Simulation summary

Crystal; Symmetry; System; Functional; Volume [Å³/atom]; experiment
Y2Ti2O5S2 (YTOS); I4/mmm, tetragonal; -; PET-MAD-S 1.6+D3(BJ) (machine-learned potential); 15; -
Ti2HfC3; I4/mmm, tetragonal; -; DFT (PBE); 11; -
half-Heusler SnPtZr; -; -; MS2; 21; -
Al2Ni; P21/m, monoclinic; -; revPBE; 14; -
PbInSe2; P4/mmm, tetragonal; -; MACE-MPA-0 (machine-learned potential); 28; -
Zn2GeS3; P3m1, trigonal; -; rev-vdW-DF2; 22; -
Ga2AlSbAs2; P3m1, trigonal; biaxially strained by +1% in the (10-10) plane; DFT (PBEsol); 25; -
PtHfGe; P-62m, hexagonal; 2 GPa; LAK; 17; -
Li2SiO3 (lithium metasilicate); Cmc21, orthorhombic; biaxially strained by -3.6% in the (001) plane; DFT (PBEsol); 9; unstrained Li2SiO3 (Cmc21): volume 9.83 Å³/atom (298 K, diffraction)
PbAg2PAs; P4mm, tetragonal; -; PET-OMAD-S (machine-learned potential); 23; -
NiSi (nickel monosilicide); P63/mmc, hexagonal; -; PET-OMat-S (machine-learned potential); 15; NiSi (Pnma): volume 12.15 Å³/atom (diffraction)
GeSnO4; P21/c, monoclinic; biaxially strained by +0.8% in the (001) plane; DFT (PBE); 11; -